Computed values

compound & symmetry & experiment & method & remark & total magnetic moment per atom [μ_B/atom] \\
\hline
FeVF6 & Fm-3m & - & PBEsol+SOC & not the ground state; doubtful: the cells may be in different spin or electronic states, so their differences needn't come from the stated change & 0.75 \\
SmIr$_{2}$Sn$_{2}$ & I4/mmm & - & PBEsol+SOC & - & 1.16 \\
L12 Ni3Co & Pm-3m & Ni3Co (alloy, Fm-3m): saturation moment per atom 0.9625 μB (magnetic induction) & DFT (r2SCAN) & - & 1.03 \\
Cs$_{2}$KMoBrF$_{5}$ & I4mm & - & hybrid DFT (HSE06) & - & 0.30 \\